DFT results

1. Mn3Mo in No. 71: DFT-PBEsol lattice constant a 3.055 Å, lattice constant b 3.977 Å, lattice constant c 7.855 Å, density 9.074 g/cm³, mean distance to the nearest neighbour 2.483 Å, shortest distance from Mo to its first shell of neighbours 2.498 Å
2. Mo5Nb in No. 123: DFT (r2SCAN) resistivity from phonons at 300 K (in the basal plane) 5.256 μΩ cm, resistivity from phonons at 300 K (along c) 5.884 μΩ cm, electron-phonon coupling constant λ 0.324, electrons' mean free path at 300 K 15.13 nm
3. LaAuAs in P3m1: DFT-PBEsol bulk modulus 90 GPa
4. Mo3Si4 in No. 139: optPBE-vdW volume 14.1 Å³/atom
5. Ca2FSb in No. 59: PET-MAD-S 1.6 (machine-learned potential) shear modulus (Hill average) 24.38 GPa, Young's modulus (Hill average) 61.82 GPa, Poisson's ratio (Hill average) 0.268, longitudinal speed of sound in a polycrystal 4.622 km/s, transverse speed of sound in a polycrystal 2.602 km/s, elastic Debye temperature 292.9 K
6. F3KLi2 in No. 139: DFT (r2SCAN) (remark: without LO-TO splitting) top optical phonon 506 cm-1
7. Ge2Ir2Sr in No. 139: optPBE-vdW volume 19.6 Å³/atom
8. Ge4SSeTe2 in No. 160, under an applied pressure of 4.5 GPa: HISS calculated smallest direct gap 0.778 eV
9. ordered Rb0.5K0.5F in No. 225: DFT (LDA) (remark: without LO-TO splitting) top optical phonon 223 cm-1
10. Ge3S5Se in R3: DFT (LDA) energy of formation -0.32 eV/atom
11. LuRu in Pm-3m: DFT-PBEsol electron-phonon coupling constant λ 0.424, electrons' mean free path at 300 K 9.118 nm
12. Ge2Rh3 in No. 164: PET-MAD-S 1.6 (machine-learned potential) shear modulus (Hill average) 74.27 GPa, Young's modulus (Hill average) 196.2 GPa, elastic constant C11 291.6 GPa, elastic constant C12 135.1 GPa, elastic constant C13 145.3 GPa, elastic constant C33 221.2 GPa
13. MgNa2Se4Sn in No. 82: DFT (r2SCAN) (remark: without LO-TO splitting) top optical phonon 296 cm-1
14. Pb3CdSnS5 in R3m, +1% uniaxial strain along [0001]: hybrid DFT (HSE06) lattice constant a 4.110 Å, lattice constant c 51.03 Å, density 6.758 g/cm³, mean distance to the nearest neighbour 2.891 Å, shortest distance from Sn to its first shell of neighbours 2.896 Å, longest distance from Sn to its first shell of neighbours 2.917 Å
15. ScCo2BSi in Fmm2: BLYP density of states within about 0.4 eV of the Fermi level 0.523 states/eV per atom
16. ZnCd4S2Se3 in R3m, +1% biaxial strain in the (0001) plane: AK13 calculated smallest direct gap 2.036 eV
17. Ge2Bi2O5 in P-3m1: DFT (LDA) (remark: without LO-TO splitting) top optical phonon 385 cm-1
18. K2O2Pd in No. 36: MACE-MPA-0 (machine-learned potential) lowest optical phonon at the zone centre (negative if imaginary) 20.07 cm⁻¹
19. As2SSe2 in R-3m, +1.5% biaxial strain in the (0001) plane: rVV10 lowest optical phonon at the zone centre (negative if imaginary) -37.57 cm⁻¹
20. bismuth oxytelluride (Bi2O2Te) in No. 139: TM density of states within about 0.2 eV of the Fermi level 0.043 states/eV per atom
21. TaPO5 in P4/nmm, at 10 GPa: DFT-PBEsol (remark: without LO-TO splitting) top optical phonon 1219 cm-1
22. ZrTiAg2Cu2In2 in P-4m2: hybrid DFT (HSE06) density of states within about 0.2 eV of the Fermi level 0.372 states/eV per atom
23. Al2Nb2Zr in No. 127: DFT-PBEsol elastic constant C33 228.1 GPa, elastic constant C44 107.2 GPa, Poisson's ratio (Hill average) 0.235, longitudinal speed of sound in a polycrystal 6.615 km/s, transverse speed of sound in a polycrystal 3.892 km/s, elastic Debye temperature 492.4 K
24. beta-gallium(II) selenide in No. 194, under an applied pressure of 0.5 GPa: HSE06+D3(BJ) calculated band gap 1.89 eV; vs experiment: GaSe (P63/mmc) at ambient pressure: band gap = 2.0 eV
25. manganese aluminum boride MAB phase, +1% uniaxial deformation along [100]: DFT (LDA) density of states within about 0.2 eV of the Fermi level 0.654 states/eV per atom, spin polarisation near the Fermi level 18.46 %, largest spin moment on one atom 0.301 μB; vs experiment: unstrained Mn2AlB2 (Cmmm): ordered moment = 0.71 μB (for Mn, 1.6 K, neutron powder diffraction)
26. ordered Rb1.5K0.5S in No. 115: PBEsol+D3(BJ) calculated band gap 1.73 eV
27. wolframite indium niobate: DFT-PBEsol shear modulus (Hill average) 64.87 GPa, Young's modulus (Hill average) 173.2 GPa, Poisson's ratio (Hill average) 0.335, longitudinal speed of sound in a polycrystal 6.468 km/s, transverse speed of sound in a polycrystal 3.225 km/s
28. AlBiCdTe in No. 160: hybrid DFT (HSE06) mean electron mass 0.03 m_e
29. Cd3Mg2S4Se in No. 44: PET-MAD-S 1.6 (machine-learned potential) bulk modulus 57 GPa
30. LiTaSe3 in R3c: MACE-MPA-0 (machine-learned potential) volume 22.4 Å³/atom
31. HfMgPtRu in No. 216: PET-MAD-S 1.6 (machine-learned potential) lowest optical phonon at the zone centre (negative if imaginary) 145.7 cm⁻¹
32. Sc2InGaN4 in P3m1, +0.8% uniaxial strain along [0001]: hybrid DFT (HSE06) calculated band gap 2.44 eV